First-principles data

crystal & space group & experiment & functional & isotropic shear modulus [GPa] & isotropic Young's modulus [GPa] & isotropic Poisson's ratio & elastic constant C11 [GPa] & elastic constant C12 [GPa] & elastic constant C13 [GPa] \\
\hline
Mn3Sn & P6_3/mmc, no. 194 & C13 18.1 GPa (hexagonal kagome, antiferromagnetic, single crystal, 300 K, resonant ultrasound spectroscopy) & r2SCANh & 40.8 & 102 & 0.256 & 122 & 38.4 & 46.9 \\
θ-copper dialuminide & I4/mcm, no. 140 & shear modulus 41.4 GPa (4.2 K, ultrasonic pulse-echo), Young's modulus 110 GPa, Poisson's ratio 0.34 (4.2 K, ultrasonic pulse-echo) & RPBE & 36.4 & 96.8 & 0.330 & 162 & 69.6 & 56.1 \\
rock-salt CaSe & Fm-3m & - & HSEsol & 36.6 & 89.5 & 0.222 & 121 & 19.8 & 19.8 \\
fcc Ir & Fm-3m & shear modulus 208.88 GPa (A1 (fcc)), Young's modulus 517 GPa (polycrystal, annealed), Poisson's ratio 0.26, C11 580 GPa (fcc, 298 K), C12 242 GPa (single crystal, 300 K) & r2SCAN+rVV10 & 247 & 613 & 0.240 & 655 & 261 & 261 \\
rock-salt barium oxide & - & shear modulus 35.4 GPa, Poisson's ratio 0.297 (isotropic average of measured elastic constants), C11 126.14 GPa (rock salt, 298 K), C12 48.1 GPa (single crystal, 293 K, ultrasonic) & vdW-DF3-opt2 & 38.1 & 98.0 & 0.286 & 136 & 46.2 & 46.2 \\
β-Ga2O3 & C2/m & shear modulus 79.9 GPa (single crystal, resonant ultrasound spectroscopy), Young's modulus 228 GPa (β, single crystal), Poisson's ratio 0.31 (single crystal, resonant ultrasound spectroscopy) & DFT (PBEsol) & 72.6 & 191 & 0.312 & 222 & 117 & 130 \\
hcp magnesium & - & shear modulus 17 GPa (298 K, annealed), Young's modulus 45 GPa (soft), Poisson's ratio 0.29 (>99% pure), C11 58.5 GPa (single crystal, 298 K, adiabatic), C12 26.12 GPa (hexagonal, single crystal, 298 K), C13 21.68 GPa (hcp, 80 K) & r2SCANh & 24.1 & 60.1 & 0.249 & 68.3 & 27.6 & 21.3 \\
Tl3AsSe3 & R3m & C11 33.9 GPa (acoustic velocity) & DFT (LDA) & 7.50 & 20.8 & 0.384 & 38.8 & 22.5 & 27.2 \\
vanadium & Im-3m, no. 229 & shear modulus 47 GPa (bcc), Young's modulus 127 GPa, Poisson's ratio 0.36 (293 K), C11 229 GPa (single crystal, 300 K), C12 119 GPa (bcc) & r2SCAN+D3 & 30.3 & 86.6 & 0.428 & 292 & 156 & 156 \\
cubic Laves phase lanthanum dialuminide & - & C11 144 GPa & LAK & 50.1 & 122 & 0.217 & 153 & 31.4 & 31.4 \\
wurtzite beryllium oxide & P6_3mc, no. 186 & shear modulus 143 GPa (density 2.84 g/cm3, not fully dense), Young's modulus 345 GPa (ceramic, 99.5% pure), Poisson's ratio 0.26 (hexagonal, ceramic, 99.5% pure), C11 460.6 GPa (bromellite, single crystal), C12 126.5 GPa (bromellite, single crystal), C13 88.5 GPa (wurtzite, 298 K, ultrasonic) & DFT (r2SCAN) & 167 & 402 & 0.203 & 463 & 126 & 87.6 \\
CaB3O3(OH)5·4H2O & P2_1/c, no. 14 & - & r2SCANh & 13.5 & 35.1 & 0.302 & 56.0 & 15.1 & 20.5 \\